With r²SCAN, we obtain for In7Ge3 (P-3m1) a total magnetic moment per atom of 0.00 μB/atom.

With r²SCAN, we obtain for Ag1 Ga2 O6 Zr1 (P2₁/c, #14) an average volume per atom of 11.7 Å3/atom.

Calculations on Cs1 Fe1 O2 (P2₁/c, #14) with r2SCAN+U yield a mass per unit volume of 4.59 g/cm³ and an energy above the lowest-energy combination of other phases of 73 meV atom⁻¹.

Calculations on Hf1 In1 P1 Se6 (P2₁/c, #14) with the learned potential PET-MAD, at its own relaxed structure and not DFT's yield a volume after relaxation with a machine learning potential of 29.85 Å3/atom, a MLIP formation energy (MLIP-relaxed structures) of -0.593 eV/atom and a formation energy with respect to competing phases, with relaxations and energies from the same ML interatomic potential of 172 meV atom⁻¹.

Calculations on O1 Sr1 Ti1 (Amm2, #38) with r²SCAN yield an average volume per atom of 18.5 Å3/atom.

With HSE, we obtain for Cl1 Mn1 O7 Pb2 Si2 (P4bm, #100) a calculated minimum direct band gap of 3.92 eV, a mass per unit volume of 5.78 g/cm³ and an energy above the lowest-energy combination of other phases of 25 meV atom⁻¹.

Calculations on Bi3 Ni3 Ti2 (C2/m, #12) with r2SCAN+rVV10 yield an average volume per atom of 19.3 Å3/atom.

Calculations on patronite vanadium tetrasulfide with r2SCAN+rVV10 yield an average volume per atom of 21.0 Å3/atom. As measured, it has a volume of 20.99 Å³/atom (diffraction).

With r2SCAN+rVV10, we obtain for a (001) slab of Al1 Co2 Zn2 (I4/mmm, #139) a surface formation energy of 1.14 J/m2.

With r²SCAN, we obtain for a (013) slab of Co1 Si2 Y1 (Immm, #71) (no spin) a work function of 3.58 eV.

With r2SCAN+rVV10, we obtain for Au2 O5 Pb1 (Imma, #74) a total magnetic moment per atom of 0.00 μB/atom.

Calculations on a (001) slab of As3 Fe4 La8 N12 S1 Ti4 (P4mm, #99) with r²SCAN yield a surface formation energy of 1.24 J/m2.

With r²SCAN, we obtain for Ga2 Mg1 O2 (P3̄m1, #164) a heat of formation of -1.76 eV/atom.

Calculations on α-NaFeO2-type SrHfN₂ (R3̄m, #166) with r2SCAN+rVV10 yield an average volume per atom of 14.2 Å3/atom.

With r²SCAN, we obtain for Ba1 Mg2 Sn1 (Cmcm, #63) a heat of formation of -0.45 eV/atom.

Calculations on a (100) slab of Bi8 Br18 Ca21 (Fm3̄m, #225) with r²SCAN (remark: may be polar) yield a surface formation energy of 0.31 J/m2.